Computed values

GGA-PBEsol gives Ni2CuSn (No. 225) a volume of 13 Å³/atom. Measurements on Ni2CuSn (Fm-3m) find a volume of 13.05 Å³/atom (diffraction).

rigid-ion Morse (force field) predicts that SrTiGeO5 (No. 14) (-1.2% equibiaxial strain in (001)) (remark: doubtful) has a volume of 13 Å³/atom. As measured, unstrained SrTiGeO5 (P21/c) has a volume of 12.75 Å³/atom (diffraction).